formula, space group, system, functional, remark, result, experiment
Li4NH, I41/a, "(001) surface, 9.8 Å film", r2SCAN meta-GGA, -, ionization energy 2.43 eV, -
tetragonal Al4PAs2Sb, #111, "neutral arsenic-on-antimony antisite (As_Sb), 64-atom supercell, elemental reference states", DFT (PBE), -, E_f -0.90 eV, -
monoclinic Ti4Ni4Si3Ge, #6, -, DFT (PBE), -, ΔHf -0.80 eV per atom, -
Sc4InAl3N8, C2/m, "neutral N vacancy (next to 4 Al and 2 Sc), 48-atom cell, from the pure elements", SevenNet-l3i5 (machine-learned potential), -, E_f 3.07 eV, -
tetragonal BaFe2As2, I4/mmm, "(101) surface, 11.2 Å film", DFT (PBEsol), doubtful, WF 4.22 eV, "BaFe2As2 (122-type iron arsenide, I4/mmm): work function = 1.8 eV ((001) face, photoemission spectroscopy)"
rhombohedral GaInO3, #161, -, DFT (PBE), -, atomic volume 11.4 Å³/atom, GaInO3 (P63/mmc): volume = 11.42 Å³/atom (diffraction)
tetragonal Hf2TiC2O (1 1 0), #139, 9.1 Å thin film, MACE-MPA-0 (machine-learned potential), -, γ_surf 1.75 J/m², -
Laves phase CsBi2, -, "neutral bismuth vacancy (V_Bi), 24-atom host supercell, Cs-rich regime", r2SCAN+D3(BJ), doubtful: it includes the strain energy of another functional's geometry, E_f 0.23 eV, -
Ti3Nb2N5, Immm, "(001) surface, 22.8 Å film", LDA (VWN), -, DOS near EF (about ±0.2 eV) 0.461 states/eV per atom, -
3R-MoSSe, #160, "2D form, layer count 4", SCAN, doubtful, ionization energy 3.72 eV, -
cubic BaSrZrTiO6, #216, -, rigid-ion Morse (force field), -, bulk modulus B0 171 GPa, -
tetragonal hafnium zirconate, #119, "substitutional scandium on the hafnium site (Sc_Hf), 1 of 5 replaced", DFT (PBEsol), doubtful, energy of substitution 3.00 eV, -